Calculated properties

r2SCAN+rVV10 predicts that Tm2Te3 (Fddd) has a shear modulus of 26 GPa and a Young's modulus of elasticity of 64 GPa.
ensemble Monte Carlo (on r2SCAN's valleys corrected by HSE06, with an input set by hand) predicts that ordered GaSb0.25P0.75 (#215) (bands: hse06, direction: fastest, kelvin: 300, field: 100, length: 50, mass: 0.27) (remark: with an input chosen by hand) has an electron v_d,max of 0.92 10⁷ cm/s, a v_drift (electrons, F = 100 kV/cm) of 0.79 10⁷ cm/s and an average electron transit velocity for the first 50 nm traveled in a 100 kV/cm field of 1.15 10⁷ cm/s.
Boltzmann equation in r2SCAN+U gives Gd2W4O15 (P21/c) a relative contribution of phonon coherences to the lattice thermal conductivity at 300 K (BTE, r2SCAN+U) of 36.61 % and a mean relative phonon linewidth at 300 K (BTE, r2SCAN+U) of 4.48 %.
r2SCAN gives Pt3Ba2 (#64) a calculated E_gap of 0.0 eV.
HSE06 gives Hf7Ba2O16 (#148) (remark: without LO-TO splitting) a top zone-centre optical mode of 778 1/cm.
r2SCAN's bands fitted to HSE06's (with spin-orbit coupling) gives monoclinic zirconium(IV) oxide (#14) an E_CBM − E_VBM of the bands used (HSE06+SOC) of 5.21 eV.
r2SCAN's bands fitted to HSE06's (with spin-orbit coupling) gives chalcopyrite copper gallium ditelluride (#122) an E_CBM − E_VBM of the bands used (HSE06+SOC) of 1.18 eV.
r2SCAN+rVV10 predicts that In5GeSb3Te (#1) has a net magnetic moment μ of 0.0 μ_B/atom.
HSE06 gives Cd2PbO4 (#74) a heat of formation of -1.0 eV/atom.
r2SCAN predicts that Zr3GeO8 (I-42m) has a D_calc of 5.96 g/cm^3, an energy above the lowest-energy combination of other phases of 2 meV atom⁻¹ and a cohesive energy of 6.89 eV/atom.
r2SCAN predicts that SnAg3 (#139) has a heat of formation of 0.0 eV/atom. In the lab, SnAg3 (ε, Pmmn) shows a formation enthalpy of -16.7 kJ/mol (298 K, nominal composition Ag0.744Sn0.256, tin solution calorimetry).
r2SCAN gives the (001) Pd2Co surface (#71) a surface energy per unit area of 1.7 J m-2.
r2SCAN+rVV10 predicts that ordered CuInTe1.5S0.5 (#5) has a highest principal lattice thermal conductivity (LTC) at 300 K from an r2SCAN phonon BTE calculation of 5.82 W/mK.
Boltzmann equation in r2SCAN gives Cr4MnZnS8 (#216) (temperature: 300) (remark: without scattering by spins) an avg. lattice thermal conductivity (LTC) at 300 K with the r2SCAN meta-GGA of 17.31 W/mK, a 300 K lattice thermal conductivity (LTC) in the lowest-κ direction from r2SCAN Boltzmann transport calculations of 17.31 W/mK and a κ_L anisotropy (max/min) at 300 K from the r²SCAN phonon BTE of 1.00.
r2SCAN+rVV10 predicts that the (100) Sn3SrSe4 surface (#221) has a surface energy per unit area of 0.4 J m-2.
r2SCAN predicts that InNi2La4B6 (#166) has a net magnetic moment μ of 0.0 μ_B/atom.
r2SCAN gives PtCaSb (#62) a heat of formation of -1.1 eV/atom.
DD-RSH-CAM with spin-orbit coupling gives ordered Mg0.25Hg0.25Zn0.5S (#121) a calculated E_gap of 3.3 eV.
r2SCAN, for the best-conducting or the mean polarisation predicts that Co6Pa2B (#225) (remark: above a zero of ε1 at 0.41 eV that is too damped to count) has an energy of the lowest-lying plasmon mode for the most conducting or the mean polarization of 14.62 eV.
r2SCAN predicts that LaCoNiAs2 (I-4m2) (no spin) has a calculated E_gap of 0.0 eV.
r2SCANh gives Sr2W3O10 (C2/m) a heat of formation of -2.6 eV/atom.
r2SCAN predicts that Al3Co2 (#139) has a heat of formation of -0.5 eV/atom.
HSE06 gives inverse perovskite Sr3GeO (#62) a calculated E_gap of 0.7 eV.
r2SCAN predicts that Ca2BN2F (#62) has a shear modulus of 31 GPa and a Young's modulus of elasticity of 84 GPa.
r2SCAN+U gives Li4Fe(As3O9)2·4H2O (P-1) a D_calc of 3.17 g/cm^3 and an energy above the lowest-energy combination of other phases of 53 meV atom⁻¹.
r2SCAN predicts that RuSr3NaO6 (#167) has a volume of 14 Å^3/atom. Experiment gives RuSr3NaO6 (R-3c) a volume of 13.94 Å³/atom (diffraction).
Meep, on PBEsol predicts that Mg2B (P-3m1) (gap: HSE06) has a mask's best-focus shift between two pitches of 7.8 nm and a photomask dense-line image contrast of 95.6 %.
PBEsol gives Hg2MgTe3 (#9) (temperature: 300) a maximum directional κ_lat at T = 300 K from the phonon BTE with PBEsol force constants of 0.81 W/mK, a κ_l,avg (300 K, isotopically pure, BTE, PBEsol) of 0.72 W/mK, a proportion of heat-carrying phonon scattering caused by 4-phonon interactions at 300 K (Peierls-Boltzmann equation, DFT-PBEsol) of 34.4 %, a Λ_50 (PBEsol phonon BTE, 300 K) of 63.8 nm, a κ_L along a at 300 K (PBEsol, phonon BTE) of 0.78 W/mK and a κ_L along b at 300 K (BTE, PBEsol) of 0.59 W/mK.
r2SCAN+rVV10 gives the (100) ZnCu2SiSe2S2 surface (#5) a surface energy per unit area of 0.8 J m-2.
G₀W₀@r2SCAN predicts that zirconium digermanide (#63) has a hot-electron lifetime at 2 eV (G0W0) of 12.7 fs, an electron λ_inel (2 eV, G₀W₀) of 6.1 nm, an electron λ_inel (5 eV, G₀W₀) of 1.1 nm, a G0W0 hole lifetime at 2 eV of 17.8 fs and a hole λ_inel (2 eV, G₀W₀) of 9.3 nm.
r2SCAN gives SnAgTe2 (#123) a K_0 of 53 GPa.
r2SCAN gives RuInCa2O6 (#12) a D_calc of 5.30 g/cm^3, an energy above the lowest-energy combination of other phases of 28 meV atom⁻¹ and a cohesive energy of 5.20 eV/atom.